Formula & Symmetry & Case & Functional & Remark & Result & observed \\
\hline
CsAg2F3 & Immm & - & r2SCAN+D3(BJ)-ATM+SOC & - & electron band mass 0.46 m_0 & - \\
monoclinic Cu$_{2}$S$_{3}$Sn & - & uniaxially strained by +0.5% along [001] & HISS & - & cell volume per atom 20.1 Å3/atom & unstrained Cu2S3Sn (Cc): volume 20.06 Å³/atom (293 K, diffraction) \\
TiCu7 & Fm-3m & on the lattice of TiIr7 & PBEsol+SOC & doubtful & maximum local spin moment 0.614 μ_B & - \\
HgTa$_{8}$ & I4/mmm & - & PET-MAD-S 1.6 (machine-learned potential) & - & cell volume per atom 18.2 Å3/atom & - \\
Hf$_{2}$S$_{2}$Se$_{3}$TeV & Cm & - & PBEsol+DMFT & - & highest long-lived on-site d-electron moment in the paramagnetic (PM) phase 1.098 μ_B; largest equal-time local magnetic moment of any d shell 2.039 μ_B; quasiparticle mass renormalization 2.033 & - \\
Pb$_{3}$S$_{4}$Sr & Cmmm & - & r²SCAN & doubtful & electron band mass 0.19 m_0 & - \\
NiRh$_{2}$ & I4/mmm & - & r²SCAN & - & formation enthalpy 0.06 eV per atom & - \\
AlCuSn & Ima2 & - & PBEsol & - & DOS within ~0.4 eV of E$_{F}$ 0.327 states/eV per atom; maximum phonon frequency at Γ (simulation cell) 234.2 cm-1; energy of mixing ΔE$_{mix}$ (reference states: Al$_{2}$Cu and Sn$_{2}$Cu, both in space group I4/mcm) 47.08 meV per atom & - \\
LaScMo10 & I4/mmm & - & PBEsol & - & formation enthalpy 0.16 eV per atom & - \\
ordered CdS$_{0.5}$Se$_{0.5}$ & I4$_{1}$/amd & 2 GPa & optB88-vdW & - & lowest zone-centre optic mode frequency (negative when imaginary) 33.21 cm-1 & - \\
AgZnSH & R-3m & - & PBEsol & - & elastic stiffness constant C$_{13}$ 49.93 GPa; elastic stiffness constant C$_{33}$ 83.93 GPa; elastic stiffness constant C$_{44}$ 6.84 GPa; Poisson's ratio (Hill) 0.439; longitudinal wave speed c$_{L}$ in a polycrystal 3.640 km s⁻¹; S-wave velocity of the polycrystalline material 1.205 km s⁻¹ & - \\
KLi$_{2}$RbTe$_{4}$Zr & P2 & - & PBEsol & - & calculated band-gap energy 1.43 eV & - \\
BCNbTaW$_{2}$ & P1 & - & PBEsol & - & longitudinal wave speed c$_{L}$ in a polycrystal 5.846 km s⁻¹; S-wave velocity of the polycrystalline material 3.307 km s⁻¹; Debye temperature from elastic wave velocities 463.1 K & - \\
Cs2Mg2PAs & P4mm & - & PBEsol & - & lowest zone-centre optic mode frequency (negative when imaginary) 58.32 cm-1 & - \\
AuCu$_{2}$In & P4/mmm & - & PBEsol & - & elastic stiffness constant C$_{33}$ 149.2 GPa; elastic stiffness constant C$_{44}$ 61.31 GPa; directionally averaged bare plasma frequency 8.567 eV; unscreened plasma energy in the basal plane 8.621 eV; intraband plasma frequency ω$_{p}$ (E ∥ c) 8.456 eV; orientation-averaged ρλ product 8.235 10⁻¹⁶ Ω m² & - \\
MoP & P-6m2 & - & SCAN+rVV10 & - & cell volume per atom 14.3 Å3/atom & volume 14.35 Å³/atom (diffraction) \\